Computed values

rhombohedral KGeP in R3m, #160 was studied in HSE06+D3, where its theoretical least direct gap equals 2.17 eV, its theoretical band gap with spin-orbit coupling equals 1.41 eV, its density equals 3.32 g/cm³ and its energy above competing phases equals 9 meV/atom. Within DD-r²SCANH with spin-orbit coupling, monoclinic ordered Mg0.125Zn0.875O in Cm, #8 is found to have a theoretical band gap of 3.79 eV. Within r²SCANh, orthorhombic Ga4La2O9 in Pbam, #55 is found to have a formation energy of -2.61 eV/atom. Within r2SCAN, orthorhombic MoTiN2 in Pmmn, #59 is found to have a theoretical band gap of 0.00 eV. RuBr2 in P-3m1 was studied in optB86b-vdW, where its density equals 6.32 g/cm³ and its energy above competing phases equals 187 meV/atom. orthorhombic CdZn3N2H4F6 in Pmn21, #31 was studied in r2SCAN, where its hole self-trapping energy equals 1.06 eV and its depth of the self-trapped hole's level equals 2.50 eV. Within r2SCAN, CsPt8Si8 in P422 is found to have a net magnetic moment of 0.00 μB/atom. Within HSE06, CuReO4 in Fd-3m is found to have a theoretical band gap of 3.05 eV. Within r²SCAN+D4, monoclinic LiB24N24 in P2/m, #10 is found to have a net magnetic moment of 0.00 μB/atom. Within r2SCAN, monoclinic WCuGdKO6 in P21, #4 is found to have a density of 6.82 g/cm³, an energy above competing phases of 53 meV/atom and a cohesive energy of 5.77 eV/atom. orthorhombic VNb7O20 in Immm, #71 was studied in PBEsol, where its theoretical band gap equals 1.19 eV. a tetragonal Hf2N(101) slab in I41/amd, #141 was studied in r2SCAN, where its surface energy equals 2.59 J/m2. Within r²SCAN+D4, SbI3Br2Cl6 in P-1 is found to have a density of 3.58 g/cm³ and an energy above competing phases of -5 meV/atom. Within HSE06, triclinic Mo6RhLi11O24 in P1, #1 is found to have a theoretical band gap of 2.76 eV. trigonal Sc6CsTe8 in P-3, #147 was studied in r2SCAN, where its formation energy equals -1.44 eV/atom. Within r2SCAN, tetragonal CrTi4C5 in I4/m, #87 is found to have a largest atomic moment of 1.71 μB, a magnetisation of 0.00 T, a size of the spin polarisation at Fermi level of 0.00 % and a lead of parallel spins over the best other order of -58 meV per magnetic atom. Within r2SCAN, tetragonal MnCu11As4S13 in I-4, #82 is found to have a density of 4.61 g/cm³, an energy above competing phases of 20 meV/atom, a cohesive energy of 3.65 eV/atom and a states at Fermi level of 0.41 per eV per atom. Within r2SCAN, a rhombohedral Mg2Y2Si2Te(01-15) slab in R-3m, #166 (remark: on (01−15), N next to Y, H to Si and Y) is found to have a barrier to splitting adsorbed NH3 in r2SCAN of 1.04 eV, a transition-state energy for splitting NH3 in r2SCAN of -0.07 eV and an energy of NH3's fragments side by side in r2SCAN of -0.50 eV. Within r2SCAN, La3SbSe3 in R3c is found to have a density of 6.45 g/cm³, an energy above competing phases of 15 meV/atom and a cohesive energy of 5.23 eV/atom. a tetragonal ordered Mg0.75Zn0.25Te(001) slab in I-42m, #121 was studied in r2SCAN, where its surface energy equals 0.53 J/m2. cubic Al2Zn3Ba3KSi18 in P23, #195 was studied in r2SCAN, where its formation energy equals -0.19 eV/atom. Within r2SCAN, hexagonal Zr3AlCa2N4 in P63/mmc, #194 is found to have a bulk modulus of 134 GPa. Within r²SCANh, monoclinic ZrCa4N4 in C2/c, #15 is found to have a theoretical least direct gap of 2.59 eV, a theoretical band gap with spin-orbit coupling of 2.43 eV, a density of 3.43 g/cm³ and an energy above competing phases of 57 meV/atom. Within r2SCAN, Ni3Si5P in Imm2 is found to have a density of 4.85 g/cm³, an energy above competing phases of 98 meV/atom, a cohesive energy of 4.79 eV/atom and a states at Fermi level of 0.32 per eV per atom. In experiments on Sr2BN2Cl (Pnma), the volume is 19.73 Å³/atom (diffraction). Sr2BN2Cl in Pnma was studied in r2SCAN, where its volume equals 20.0 Å³/atom. Within r²SCAN+rVV10, an orthorhombic ThCdSe3(130) slab in Cmcm, #63 is found to have a surface energy of 0.67 J/m2. Within r2SCAN, triclinic WZrTeO8 in P1, #1 is found to have a bulk modulus of 105 GPa. Within r²SCAN+rVV10, Ba3ScNbO6Br in P4/nmm is found to have a shear modulus of 49 GPa and a Young's modulus of 123 GPa. Within r2SCAN, Zr6GeSi in Amm2 is found to have a density of 6.37 g/cm³, an energy above competing phases of 65 meV/atom, a cohesive energy of 5.88 eV/atom and a states at Fermi level of 0.85 per eV per atom. a monoclinic Ti2Mn2F15(510) slab in C2, #5 was studied in r²SCAN+U+rVV10 (remark: may be polar), where its surface energy equals 0.46 J/m2. tetragonal AlPtBa in P4/nmm, #129 was studied in r2SCAN, where its formation energy equals -0.90 eV/atom. Within r2SCAN, Hf4ZrNi15 in P4/mmm is found to have a bulk modulus of 196 GPa.